{"formula": "PbGeTi2O6", "sg": "P4/mmm", "xc": "PBE+U", "hole mass (harmonic mean over directions) [m_e]": 0.439}
{"formula": "Al2Ba", "sg": "P4/nmm", "xc": "PET-OMAD-S (machine-learned potential)", "lowest optical phonon at the zone centre (negative if imaginary) [cm⁻¹]": 79.67}
{"formula": "LaNi2Sn2", "sg": "I4/mmm", "case": "at 2 GPa", "xc": "r2SCAN meta-GGA", "density of states within about 0.2 eV of the Fermi level [states/eV per atom]": 0.746}
{"formula": "TeSi3O8", "sg": "C2", "xc": "DFT (PBEsol)", "volume [Å³ per atom]": 16}
{"formula": "Zn5MgO6", "sg": "Cm", "case": "+1.2% axial strain in the [100] direction", "xc": "MACE-MPA-0+D3(BJ) (machine-learned potential)", "energy relative to the unstrained cell [meV/atom]": 0.623, "uniaxial stress, positive in tension [GPa]": 1.379}
{"formula": "HfS2", "case": "sheet, +0.75% biaxial strain in its plane", "xc": "MS2", "theoretical smallest direct gap [eV]": 2.335}
{"formula": "Al2GaB3N6", "sg": "Amm2", "xc": "PET-OMAD-S+D3(BJ) (machine-learned potential)", "lowest optical phonon at the zone centre (negative if imaginary) [cm⁻¹]": -317.7}
{"formula": "tin monoxide (SnO)", "case": "two-dimensional (2D) nanosheet, using the CdO cell parameters", "xc": "HSE06 hybrid DFT", "theoretical band gap [eV]": 2.9}
{"formula": "trigonal Te", "sg": "P3121", "case": "+1% uniaxial strain along [1-100]", "xc": "PBE+D3(BJ)", "energy relative to the unstrained cell [meV/atom]": 0.344, "uniaxial stress, positive in tension [GPa]": 0.314}
{"formula": "In2SeS", "case": "sheet, +4.8% uniaxial strain along a shortest lattice vector", "xc": "vdW-DF-cx", "remark": "doubtful", "electron affinity [eV]": 4.9}
{"formula": "WGeSi", "sg": "I4mm", "case": "(100)-plane biaxial strain: +1.5%", "xc": "LAK", "density of states within about 0.2 eV of the Fermi level [states/eV per atom]": 0.112}
{"formula": "cubic perovskite PbSnO3", "sg": "Pm-3m", "case": "+1% uniaxial strain along [001]", "xc": "DFT (PBEsol)", "theoretical smallest direct gap [eV]": 2.386, "measured": "unstrained PbSnO3 (Fd-3m): band gap = 2.8 eV (powder, UV-vis diffuse reflectance)"}